Calculated properties

r²SCAN+rVV10 run on PdAgCu3 (space group No. 15) finished: volume = 13 Å³/atom
LDA run on Ag3Cd2AsO6 (space group C2/m) (remark: doubtful: the gap is so narrow that the bands may be crossed or inverted) finished: theoretical smallest direct gap = 0.066 eV
r2SCAN run on Ru2Co3Si10 (space group R-3m), at 7.5 GPa finished: volume = 13 Å³/atom
WC run on Nb4Mn4Ni4Tl3Ga (space group No. 215) (remark: not the ground state; doubtful: it includes the strain energy of another functional's geometry) finished: energy of formation = 0.2 eV/atom
r²SCAN-L run on BaCu3O4 (space group Cmmm), +2.25% uniaxial strain along [001] (remark: doubtful) finished: largest spin moment on one atom = 0.475 μB
r²SCAN+D3(BJ) run on SnF4 (space group C2/c) (remark: without LO-TO splitting) finished: top optical phonon = 546 cm-1
r²SCAN+D3(BJ) run on Bi2TeSe2 (space group No. 12) finished: volume = 31 Å³/atom; vs measured: Bi2TeSe2 (R-3m): volume = 29.43 Å³/atom (diffraction)
HSE06+D3 run on C10H3Br2Cl2IN2 (space group P1), at 1 GPa (remark: doubtful) finished: hole mass (harmonic mean over directions) = 6.261 m_e
LDA run on CuInSn2O6 (space group No. 146) finished: density of states within about 0.2 eV of the Fermi level = 0.726 states/eV per atom
MS2 run on L12 PdCu3, -3% uniaxial strain along [111], other dimensions held finished: density of states within about 0.2 eV of the Fermi level = 0.357 states/eV per atom, mean Fermi velocity = 7.006 10⁵ m/s
mBEEF run on Sc2InTe (space group R3m) finished: density of states within about 0.2 eV of the Fermi level = 0.741 states/eV per atom, mean Fermi velocity = 2.767 10⁵ m/s
GW (G0W0 from HSE06) run on GeSe2 (space group No. 122), +1.6% biaxial strain in the (001) plane finished: theoretical band gap = 3.4 eV; vs measured: unstrained GeSe2 (amorphous): optical gap = 2.2 eV (optical absorption)
HSE06 run on Cs2GeClBr3 (space group No. 71) finished: theoretical smallest direct gap = 1.889 eV, median energy of the optical transitions = 6.431 eV
PBEsol run on FeVSb2O8F2 (space group No. 2) finished: largest spin moment on one atom = 2.518 μB
PBEsol run on AuAg (space group No. 141), started as Fddd finished: volume = 17 Å³/atom
MACE-MPA-0 (machine-learned potential) run on BaCa3Rh6Cu2 (space group No. 160) finished: shear modulus (Hill average) = 37.64 GPa, Young's modulus (Hill average) = 99.69 GPa, elastic constant C11 = 159.2 GPa, elastic constant C12 = 84.16 GPa, elastic constant C13 = 55.48 GPa, elastic constant C33 = 147.5 GPa